Simulation summary

Co5CuAl6 (Cmmm) by PBEsol → volume 11.5 Å³ per atom
Sn3Si6C (Imm2) by r²SCAN → volume 21.8 Å³ per atom
Li2CuPS4 (I-42m) by PBEsol → volume 17.9 Å³ per atom
RuAs4 (No. 20) by HSE06 → volume 18.6 Å³ per atom
IrIn2 (No. 70), (001) plane strained biaxially by +3% by r²SCAN → volume 20.7 Å³ per atom
C16H11N3 (P-1), at 3 GPa by rVV10 → volume 8.3 Å³ per atom; vs lab value: C16H11N3 (P-1) at ambient pressure: volume 9.89 Å³/atom (293 K, diffraction)
Ga5N3P2 (No. 160) by PET-OMAD-S (machine-learned potential) → volume 14.5 Å³ per atom
ZrAgGa (No. 189) by r²SCAN → volume 18.5 Å³ per atom